First-principles data

We ran r2SCAN meta-GGA on Au4W (I4/m) (-2% uniaxial strain along [100]) and found that its atomic volume is 17.0 Å^3/atom. When Ta5Mn4Ni (P4/mmm) (at 4 GPa) is calculated with DFT-LDA, the average DOS within approximately ±0.2 eV of the Fermi level is 0.590 states/eV per atom. We ran DFT (PBEsol) on LiAu6V (P4/mmm) and found that its mass density is 15.58 g/cm³, its mean distance to the closest neighbouring atom is 2.856 angstrom, its unit cell dimension a is 4.048 angstrom, its unit-cell parameter c is 8.062 angstrom and its ⟨dNN⟩ (Li site, 12-fold coordination) is 2.857 angstrom. When Ru6MnTa (P4/mmm) is calculated with MACE-MPA-0 (machine-learned potential) (remark: without LO-TO splitting), the highest phonon wavenumber at q = 0 (without LO–TO splitting) is 190 1/cm. We ran MACE-MPA-0+D3(BJ) (machine-learned potential) on ordered Sc0.375Ga0.125Al0.5N (Cm) (+1% biaxial strain in the (010) plane) and found that its atomic volume is 12.0 Å^3/atom. We ran HSE06 hybrid DFT on AgCsS3 (C2/c) (-1% biaxial strain in the (001) plane) and found that its calculated E_gap is 2.44 eV. When MgLaCu (C2/m) (at 2 GPa) is calculated with PET-OMAD-S (machine-learned potential), the atomic volume is 22.6 Å^3/atom. When CsGeBiI6 (P-31m) is calculated with MACE-MPA-0 (machine-learned potential), the atomic volume is 51.1 Å^3/atom. When Ni5Si (P-62m) (+0.75% uniaxial strain along [11-20]) is calculated with r2SCAN meta-GGA, the average Poisson strain is -0.252 %. When SiH3F (monofluorosilane) (P21/c) is calculated with rVV10, the atomic volume is 12.5 Å^3/atom. When SnCs2O2 (P-1) is calculated with HSE06 hybrid DFT, the calculated E_gap is 2.31 eV. When Mo2Au2O7 (P-1) is calculated with DFT (PBEsol), the softest optical mode frequency at q = 0 (negative if unstable) is 42.25 1/cm. When PtRhScCd (F-43m) is calculated with HSE06 hybrid DFT, the calculated E_gap is 0.00 eV. When CuAuPd6 (P4/mmm) (+2.4% uniaxial strain along [001]) is calculated with MN12-L, the average DOS within approximately ±0.2 eV of the Fermi level is 0.943 states/eV per atom. When CoRu9 (P-6m2) is calculated with SevenNet-0 (machine-learned potential), the atomic volume is 13.6 Å^3/atom. When Ca2Ga6SiGe (Amm2) is calculated with SCAN, the average DOS within approximately ±0.2 eV of the Fermi level is 0.236 states/eV per atom. When Cu2GeSSe2 (Cmc21) is calculated with DFT (PBEsol), the median optical transition energy is 2.043 eV. When CuEu (P63/mmc) is calculated with SevenNet-l3i5 (machine-learned potential), the heat of formation is -0.15 eV/atom. When SnGa2ZnN4 (Pm) is calculated with GW (G0W0 from PBE), the calculated E_gap is 0.97 eV. We ran TASK on Cr2LaSi2 (I4/mmm) (remark: not the ground state; doubtful) and found that its spin polarization near EF is -3.84 %. When Sn2Cu2Ca (P4/nmm) is calculated with DFT-LDA (remark: doubtful: it includes the strain energy of another functional's geometry), the ΔE relative to C2/m is 32.74 meV/atom. When Ni2Ru3Mo5 (Cm) (at 5 GPa) is calculated with DFT (PBEsol), the average DOS within approximately ±0.2 eV of the Fermi level is 0.932 states/eV per atom. We ran MACE-MPA-0+D3(BJ) (machine-learned potential) on C6N6S3 (P21) (remark: doubtful: it relaxed to a cell whose proportions differ from the given one's by over 8%) and found that its atomic volume is 16.3 Å^3/atom. When C6N6S3 (Pbca) is measured, the volume is 18.88 Å³/atom (diffraction). When Pd4Ni4PtFeCo2 (P1) is calculated with DFT (PBEsol), the mass density is 11.41 g/cm³, the mean distance to the closest neighbouring atom is 2.536 angstrom, the unit cell dimension a is 5.206 angstrom, the lattice constant b is 5.231 angstrom, the unit-cell parameter c is 6.333 angstrom and the ⟨dNN⟩ (Co site, 12-fold coordination) is 2.607 angstrom.